DFT results

Compound, Space group, Theory, Mean atomic volume [Å³/atom], lab value
famatinite Cu3SbS4, I-42m, PBEsol, 19.1, volume = 19.55 Å³/atom (diffraction)
cubic double perovskite barium yttrium niobate, -, r2SCAN, 15.2, volume = 14.99 Å³/atom (diffraction)